Computed values

hexagonal TaGeC₂ in P6₃mc; PBE (remark: without LO-TO splitting); highest zone-center phonon: 634 cm⁻¹
tetragonal KCuMnN₂ in P4̄m2; SevenNet-0 (machine-learned potential) (remark: without LO-TO splitting); highest zone-center phonon: 450 cm⁻¹
orthorhombic ZrNiSi₂ in Pmm2; PET-OMat-S (machine-learned potential) (remark: without LO-TO splitting); highest zone-center phonon: 467 cm⁻¹
B2 CoAl in Pm3̄m, under uniaxial strain of +2% in the [111] direction, other dimensions fixed; MACE-MPA-0 (machine-learned potential) (remark: without LO-TO splitting); highest zone-center phonon: 282 cm⁻¹
rhombohedral ordered Sn₀.₅Si₀.₅C in R3m; PET-OMAD-S (machine-learned potential) (remark: without LO-TO splitting); highest zone-center phonon: 790 cm⁻¹
orthorhombic Sn₂InNbO₆ in Amm2; SevenNet-0 (machine-learned potential) (remark: without LO-TO splitting); highest zone-center phonon: 713 cm⁻¹
orthorhombic Ga₃As₂Sb in Imm2; revPBE+D3(BJ) (remark: without LO-TO splitting); highest zone-center phonon: 272 cm⁻¹
Al7P3As4 in C2; SevenNet-l3i5 (machine-learned potential) (remark: without LO-TO splitting); highest zone-center phonon: 412 cm⁻¹
Al3PAsSb in Imm2; PET-MAD-S 1.6 (machine-learned potential) (remark: without LO-TO splitting); highest zone-center phonon: 401 cm⁻¹
Si2GeSn in P3m1; PBE (remark: without LO-TO splitting); highest zone-center phonon: 368 cm⁻¹
rhombohedral Al₂NP in R3m; r2SCAN (remark: without LO-TO splitting); highest zone-center phonon: 662 cm⁻¹
B2 PtAl in Pm-3m, +1.5% biaxial strain in the (001) plane; PET-OMAD-S (machine-learned potential) (remark: without LO-TO splitting); highest zone-center phonon: 237 cm⁻¹
rock salt TaC in Fm3̄m, -3% biaxial strain in (001), no Poisson relaxation; PBE (remark: without LO-TO splitting); highest zone-center phonon: 641 cm⁻¹
Hf2N2S in P-3m1; PET-OMAD-S+D3(BJ) (machine-learned potential) (remark: without LO-TO splitting); highest zone-center phonon: 635 cm⁻¹
NiAs-type NbS in P6₃/mmc, +2% equibiaxial strain in (0001); CHGNet 0.3.0 (machine-learned potential) (remark: without LO-TO splitting); highest zone-center phonon: 218 cm⁻¹
B1 AgI; PBE+rVV10L (remark: without LO-TO splitting); highest zone-center phonon: 62 cm⁻¹; vs measured: AgI (P63mc): highest zone-centre phonon = 112 cm⁻¹ (nanostructure, Raman scattering)
Zn3S2Se in P3m1, at 6 GPa; Stillinger-Weber (force field) (remark: without LO-TO splitting); highest zone-center phonon: 489 cm⁻¹
cubic BaTiO₃, +2% equibiaxial strain in (001); rigid-ion Morse (force field) (remark: without LO-TO splitting); highest zone-center phonon: 645 cm⁻¹; vs measured: unstrained BaTiO3 (P4mm): highest zone-centre phonon = 515 cm⁻¹ (single crystal, Raman)
orthorhombic ordered Hf₀.₅Ti₀.₅NiSn in Pmn2₁; PET-MAD-S 1.6 (machine-learned potential) (remark: without LO-TO splitting); highest zone-center phonon: 261 cm⁻¹
orthorhombic HfWO₄ in Pmmm; PET-OMAD-S (machine-learned potential) (remark: without LO-TO splitting); highest zone-center phonon: 792 cm⁻¹
FeBrCl, 2D sheet, in the CuBrCl lattice; PBEsol (remark: without LO-TO splitting); highest zone-center phonon: 280 cm⁻¹
Ge3Si in P3m1, +1.2% biaxial strain in the (0001) plane; Tersoff (force field) (remark: without LO-TO splitting); highest zone-center phonon: 429 cm⁻¹
RuRh2Ni in P3m1; PBEsol (remark: without LO-TO splitting); highest zone-center phonon: 278 cm⁻¹
orthorhombic TiSi in Cmmm, +1.2% equibiaxial strain in (100); PBE (remark: without LO-TO splitting); highest zone-center phonon: 341 cm⁻¹